DFT results

Q: What does MS2 give for NaNGeO [R3m]?
A: The conduction-band effective mass is 0.34 m₀.

Task: estimate the GGA-PBEsol result for L12 LaPd3 [Pm-3m] (-3.6% biaxial strain in the (001) plane).
Answer: V/N 17.3 Å^3/atom
Experiment gives unstrained LaPd3 (Pm-3m) a volume of 18.89 Å³/atom (diffraction).

Task: estimate the HSE06@PBE result for InAlO3 [R3m].
Answer: theoretical minimum direct band gap 4.167 eV

Task: estimate the GGA-PBEsol result for zinc blende cadmium selenide (under 2 GPa pressure).
Answer: theoretical bandgap energy 0.55 eV
When CdSe (sphalerite, F-43m) at ambient pressure is measured, the band gap is 1.7 eV (300 K, direct).